Calculated properties

Compound  Space group  Case  Functional  Calculated band gap [eV]  expt.
GePdNi2Si2  P4mm  on the lattice of PtPdNi2Si2  HSE06  0.00  -
Sr3SbBr3  Pm-3m  on the lattice of Sr3AsBr3  TASK  2.56  -
tetragonal Al2AuCuSe4  I-4, tetragonal  -  rev-vdW-DF2  0.36  -
orthorhombic Bi2Te3  Pnma, orthorhombic  -  LDA  0.32  Bi2Te3 (R-3m): optical gap = 0.2 eV (infrared transmission and reflection)